Computed values

At the DFT (PBEsol) level, TiW₃ZrC₅ (R3m, #160) shows a theoretical band gap of 0.00 eV.

According to PET-OMat-S (machine-learned potential), Hf₂TaN₃ (P6̄m2, #187) has a volume of 11.6 Å³ per atom.

At the DFT (PBEsol) level, ZrTi2O6 (C2) shows a lattice constant a of 10.34 Å, a lattice constant b of 5.724 Å, a lattice constant c of 6.403 Å, a density of 2.481 g/cm³, a mean distance to the nearest neighbour of 1.824 Å and a β of the conventional cell of 91.00 °. Experiment gives ZrTi2O6 (srilankite, Pbcn) a density of 4.77 g/cm³.

At the HSE06 hybrid DFT level, ordered Cd₀.₅Zn₀.₅S (P3m1, #156) (+3% uniaxial strain along [11-20]) shows a theoretical smallest direct gap of 2.355 eV.

At the DFT (PBEsol) level, Cr3Hf2ZrN6 (Amm2) shows a net moment of 0.64 μB per atom.

According to HSE06@PBE, HfZrO4 (P21/c) has a theoretical smallest direct gap of 5.706 eV.

According to EAM (force field), Co₂Cu₂Ag (R3m, #160) has a bulk modulus of 132 GPa.

According to DFT (PBEsol), Na4HgSb2 (R-3m) (remark: without LO-TO splitting) has a top optical phonon of 189 cm⁻¹.

According to rev-vdW-DF2, PbInS (R3̄m, #166) (at 3 GPa) has a volume of 26.9 Å³ per atom.

At the DFT (PBE) level, TiMo3Ru4 (Cmmm) shows an energy of formation of -0.15 eV per atom.

According to HSE06 hybrid DFT, chalcopyrite CuAlSe2 (I-42d) has a theoretical band gap of 1.77 eV. In experiments on CuAlSe2 (I-42d), the band gap is 2.7 eV (chalcopyrite, direct).

At the DFT (PBE) level, Zr₃C₂ (P6₃/mmc, #194) (at 8 GPa) shows a density of states within about 0.2 eV of the Fermi level of 0.212 states/eV per atom.

According to DFT (PBE), ordered Cd₀.₅Hg₀.₅S₀.₅Te₀.₅ (Pmm2, #25) (+1% biaxial strain in the (001) plane) has a lattice constant a of 4.510 Å, a lattice constant b of 4.520 Å, a lattice constant c of 12.31 Å, a density of 6.255 g/cm³, a mean distance to the nearest neighbour of 2.707 Å and a shortest distance from S to its first shell of neighbours of 2.608 Å.

According to DFT (PBEsol), Zn₂MgO₃ (Imm2, #44) (+0.8% biaxial strain in the (001) plane) has a theoretical band gap of 1.44 eV. In experiments on Zn2MgO3 (alloy, P63mc), the band gap is 3.99 eV (film, optical transmission).

At the DFT-LDA level, Ti₂AgScO₆ (I4̄2m, #121) shows a volume of 10.3 Å³ per atom.

At the DFT-LDA level, NiAs-type MnSe (-2% biaxial strain in the (0001) plane) shows a lowest optical phonon at the zone centre (negative if imaginary) of 121.9 cm⁻¹.